First-principles data

* CdTeMoO₆ (space group P-42₁m, tetragonal): PBE+D3(BJ) heat of formation -1.6 eV per atom
* SiGe₇ (space group Amm2, orthorhombic), C_{Ge} center (site 4 of 5), 1 in 28: optB86b-vdW (remark: doubtful: it includes the strain energy of another functional's geometry) substitution energy 2.1 eV
* wurtzite HgTe(11-20) surface, 11.5 Å film: PBEsol ionisation energy 5.0 eV [measured: HgTe (F-43m): ionisation energy 5.5 eV (photoelectric threshold)]
* Cd₂NF (space group R-3m, rhombohedral): AM05 heat of formation -0.6 eV per atom
* InGaSe₂ (space group R3m, rhombohedral), nanosheet, 2 layers: PBE+D3(BJ) CBM effective mass 0.14 m0
* ZrTiSi₄(010) surface (space group Amm2, orthorhombic), 7.2 Å film: PBE N(E) within ~0.2 eV of EF 0.646 states/eV per atom
* MgSn (space group Pmmn), (100) surface, 10.6 Å film: LDA work function φ 4.0 eV
* alpha-Li₃N, Pt_{Li} center (2-fold site), under +1% of biaxial strain in the (0001) plane, 1 in 24: HSE06 calculated E_LUMO − E_HOMO 0.000 eV, total spin magnetic moment of the cell 1 μB, largest on-site spin moment 0.445 μB
* WTiO4 (space group Cmmm): PBEsol unit-cell edge length a 6.622 Å, length of lattice vector b 6.851 Å, c-axis length 2.834 Å, density 7.637 g/cm^3, average nearest-neighbor distance ⟨dNN⟩ 1.968 Å, shortest interatomic distance d_min 1.952 Å
* Mg₂Cd₃HgTe₆ (space group C2, monoclinic): PET-MAD-S 1.6+D3(BJ) (machine-learned potential) Voigt–Reuss–Hill shear modulus 11.37 GPa, Young's modulus E in the Hill approximation 31.10 GPa, max. Γ phonon freq. (computed cell) 268.6 cm⁻¹, MgHg₂Te₃–MgCd₂Te₃ mixing energy (I-4m2 endmembers as reference) 0.240 meV/atom, polycrystalline Poisson's ratio ν (Hill average) 0.368, polycrystalline P-wave velocity 3.147 km/s
* PbSi₂C₃ (space group Imm2, orthorhombic), Ge_{Si} center, 1 in 10: PBE0@PBE calculated largest Eg near the Fermi energy 2.169 eV, calculated E_LUMO − E_HOMO 2.169 eV
* orthorhombic Ta₃N₅(001) surface, 5.1 Å film: PBEsol average nearest-neighbor distance ⟨dNN⟩ 1.929 Å, slab thickness between the outermost nuclei 4.089 Å, shortest interatomic distance d_min 1.874 Å
* Mg₃SeTe₂ (space group P6₃mc, hexagonal), In_{Mg} center (next to 1 Se and 3 Te), 1 in 18: revPBE+D3 (remark: doubtful) total spin magnetic moment of the cell 0.333 μB, largest on-site spin moment 0.095 μB
* ferroelectric LiTaO₃, neutral Hᵢ center, 40-atom cell, from the pure elements: MS2 (remark: doubtful: it includes the strain energy of another functional's geometry) defect formation energy 1.6 eV
* A-type Y₂O₃ (space group P-3m1, trigonal): r2SCAN volume 14 Å³ per atom [measured: Y2O3 (Ia-3): volume 14.90 Å³/atom (295 K, diffraction)]
* CaAgP(10-10) surface (space group P-62m, hexagonal), 12.0 Å film: PET-MAD-S 1.6+D3(BJ) (machine-learned potential) γ_surf 1.4 J/m²
* Al₂Cd (space group I4/mmm, tetragonal), neutral Al_{Cd} center, 27-atom cell, Cd-rich: PBEsol (remark: doubtful: it includes the strain energy of another functional's geometry) defect formation energy -0.2 eV
* Cu, thin (111)-oriented layer, about 10 Å thick, with Ni for the outermost Cu: PBEsol N(E) within ~0.2 eV of EF 0.995 states/eV per atom, spin polarisation in the vicinity of the Fermi level -43.80 %, largest on-site spin moment 0.310 μB
* FeBiI(100) surface (space group Pmn2₁, orthorhombic), 7.5 Å film: PBEsol N(E) within ~0.2 eV of EF 0.722 states/eV per atom, spin polarisation in the vicinity of the Fermi level -37.22 %, largest on-site spin moment 2.190 μB
* NbW₃S₄Se₄ (space group Cm, monoclinic): PBE+D3(BJ) heat of formation -0.8 eV per atom
* CoNi₂Si₆(100) surface (space group Immm, orthorhombic), 3.8 Å film: PBEsol (remark: doubtful) N(E) within ~0.2 eV of EF 0.326 states/eV per atom
* In₃Ga₃Se₄Te₂ (space group Cm, monoclinic): PBE+D3(BJ) average spacing between adjacent layers 8.311 Å
* TiSi(010) surface (space group Cmmm, orthorhombic), 8.2 Å film: r2SCAN γ_surf 1.2 J/m²
* CoAuIn₂ (space group Cmmm, orthorhombic): PBEsol volume 20 Å³ per atom